CuNi$_{3}$Sn$_{2}$ in P-6m2, No. 187 / r²SCAN / E$_{f}$: 0.0 eV per atom
Li2BrI in R3m / GGA-PBE / theoretical lowest direct bandgap: 4.040 eV
Na3AsSe4 in P-421c, +2.25% biaxial strain in the (001) plane, other dimensions held / GGA-PBEsol / directionally averaged hole effective mass (harmonic mean): 0.758 m₀ / elastic strain energy: 2.863 meV per atom / avg. in-plane stress (+ = tension): 1.077 GPa
W2Nb3 in Fmmm, +2% biaxial strain in the (001) plane, other dimensions held / MACE-MPA-0 (machine-learned potential) / elastic strain energy: 22.48 meV per atom / avg. in-plane stress (+ = tension): 9.741 GPa
CoCuNi$_{2}$ in Cmmm, No. 65 / GGA-PBE / near-Fermi-level density of states (DOS, window half-width ≈ 0.2 eV): 1.268 states/eV per atom / mean Fermi velocity ⟨v$_{F}$⟩: 2.340 10⁵ m/s / spin polarization ratio near the Fermi energy: -72.67 % / largest atomic spin magnetic moment: 1.714 μ_B / orientationally averaged unscreened plasma frequency: 5.890 eV / orientation-averaged ρλ product: 6.685 10⁻¹⁶ Ω m²
Li$_{2}$NbO$_{6}$Ta in Fm-3m, No. 225 / GGA-PBEsol (remark: without LO-TO splitting) / highest Γ-point phonon frequency: 977 1/cm
FeCoPdNi in Pmmm, -3% uniaxial strain along [100] / PBE+D2 / magnetic moment: 1.4 Bohr magnetons per atom; vs experiment: unstrained FeCoPdNi (alloy, Fm-3m): saturation moment per atom = 1.453 μB (50 K, isothermal magnetization)
W4SSe7 in P3m1, +2.4% uniaxial strain along [1-100] / PBE+D3(BJ) / theoretical energy gap: 0.7 eV